First-principles data

According to HSE06, SrGeTeO6 [P312] has a calculated lowest direct bandgap of 5.43 eV, a calculated SOC-corrected band gap of 5.25 eV, a D$_{calc}$ of 5.25 g cm⁻³ and a decomposition energy (negative if stable) of -64 meV/atom. According to r2SCAN, Pb$_3$ZnNb$_2$O$_9$ (lead zinc niobate) [Cm, monoclinic] has a calculated lowest direct bandgap of 2.85 eV. According to HSE06, double perovskite ScBa$_2$SbO$_6$ has a calculated lowest direct bandgap of 5.37 eV. Measurements on ScBa2SbO6 (Fm-3m) find a band gap of 4.2 eV (powder, diffuse reflectance). According to HSE06, CsAsTeO$_6$ [P312, trigonal] has a calculated lowest direct bandgap of 5.20 eV, a D$_{calc}$ of 4.76 g cm⁻³ and a decomposition energy (negative if stable) of -48 meV/atom. At the HSE06 level, Al$_2$GeTe [I-42d, tetragonal] shows a calculated lowest direct bandgap of 1.63 eV. At the r2SCANh level, BaTa$_2$O$_6$ (barium metatantalate) [Pbam, orthorhombic] shows a calculated lowest direct bandgap of 4.92 eV, a calculated SOC-corrected band gap of 4.28 eV, a D$_{calc}$ of 7.97 g cm⁻³ and a decomposition energy (negative if stable) of -48 meV/atom. Measurements on BaTa2O6 (hexagonal, P6/mmm) find a density of 7.65 g/cm³ (experimental density). Measurements on BaTa2O6 (orthorhombic) find a band gap of 4.1 eV. Measurements on BaTa2O6 (tetragonal, P4/mbm) find a band gap of 3.8 eV. According to HSE06, CuLiO [I4/mmm, tetragonal] has a calculated lowest direct bandgap of 3.07 eV, a D$_{calc}$ of 4.19 g cm⁻³ and a decomposition energy (negative if stable) of -17 meV/atom. According to HSE06, Sn$_3$GeO$_5$ [P2$_1$, monoclinic] has a calculated lowest direct bandgap of 2.64 eV and a calculated SOC-corrected band gap of 2.30 eV. At the r2SCAN level, Y3CuSiSe7 [P63] shows a calculated lowest direct bandgap of 2.12 eV. According to r2SCAN+rVV10, SnNa$_4$Se$_4$ [P-42$_1$c, tetragonal] has a calculated lowest direct bandgap of 1.99 eV. At the HSEsol level, La$_2$SeS$_2$ [P-3m1, trigonal] shows a calculated lowest direct bandgap of 3.02 eV, a D$_{calc}$ of 5.14 g cm⁻³ and a decomposition energy (negative if stable) of 31 meV/atom. At the HSE06 level, Lu$_4$Ra$_3$O$_9$ [R-3, rhombohedral] shows a calculated lowest direct bandgap of 4.58 eV. According to HSE06, Sn$_2$BaP$_2$ [R-3m, rhombohedral] has a calculated lowest direct bandgap of 0.18 eV. At the HSE06 level, Ca3MgSe4 [P4/mmm] shows a calculated lowest direct bandgap of 2.94 eV. At the HSE06 level, La3SbN2 [Cmcm] shows a calculated lowest direct bandgap of 1.48 eV. At the HSE06 level, SrAl12O19 [P63mc] shows a calculated lowest direct bandgap of 6.54 eV and a calculated SOC-corrected band gap of 6.54 eV. Measurements on SrAl12O19 (magnetoplumbite, P63/mmc) find a band gap of 7.6 eV (approximate). According to HSE06, SnPtSe [P2$_1$3, cubic] has a calculated lowest direct bandgap of 1.12 eV. According to HSE06, InScS$_3$ [Cmc2$_1$, orthorhombic] has a calculated lowest direct bandgap of 2.88 eV and a calculated SOC-corrected band gap of 2.79 eV. According to r2SCANh, cubic cadmium telluride has a calculated lowest direct bandgap of 1.65 eV, a calculated SOC-corrected band gap of 1.37 eV, a D$_{calc}$ of 5.66 g cm⁻³ and a decomposition energy (negative if stable) of -357 meV/atom. Experimentally, CdTe (F-43m) has a band gap of 1.45 eV (298 K), a band gap of 1.44 eV (298 K) and a density of 5.87 g/cm³ (zincblende). At the HSE06+D3 level, InSb3Se6 [R3m] shows a calculated lowest direct bandgap of 0.36 eV, a D$_{calc}$ of 6.28 g cm⁻³ and a decomposition energy (negative if stable) of 17 meV/atom. According to HSE06, NiNb$_2$O$_6$ (nickel niobate) [P4$_2$/mnm, tetragonal] has a calculated lowest direct bandgap of 3.64 eV. As measured, NiNb2O6 (columbite-type orthorhombic, Pbcn) has a band gap of 2.2 eV. At the HSE06 level, Sn2SeS [Pmc21] shows a calculated lowest direct bandgap of 1.38 eV. At the r2SCAN level, Al$_3$Sc$_2$Tm$_3$O$_{12}$ [Ia-3d, cubic] (remark: 4f levels left out) shows a calculated lowest direct bandgap of 5.26 eV. At the HSE06 level, NaPH$_2$ (sodium dihydrogen phosphide) [C2/c, monoclinic] shows a calculated lowest direct bandgap of 3.26 eV. According to HSE06, EuLi$_2$SiSe$_4$ [I-42m, tetragonal] has a calculated lowest direct bandgap of 2.52 eV. At the HSE06 level, chalcopyrite LiInTe2 [I-42d] shows a calculated lowest direct bandgap of 2.24 eV. Measurements on it find a band gap of 1.5 eV (tetragonal, direct). According to r2SCAN, RaMg$_2$As$_2$O$_8$ [R-3, rhombohedral] has a calculated lowest direct bandgap of 4.51 eV. According to r2SCAN+U, UNiBa$_2$O$_6$ [Fm-3m, cubic] has a calculated lowest direct bandgap of 1.92 eV. According to HSE06, wurtzite MgSe [P63mc] has a calculated lowest direct bandgap of 3.69 eV and a calculated SOC-corrected band gap of 3.58 eV. Experimentally, MgSe (zinc blende, F-43m) has a band gap of 4.05 eV (300 K). At the HSE06 level, In$_2$Mg$_3$Se$_6$ [R3, rhombohedral] shows a calculated lowest direct bandgap of 2.00 eV and a calculated SOC-corrected band gap of 1.95 eV. At the HSE06 level, MoTeS [P-3m1, trigonal] shows a calculated lowest direct bandgap of 1.80 eV. At the HSE06 level, Rb2HfO3 [Cmcm] shows a calculated lowest direct bandgap of 5.08 eV.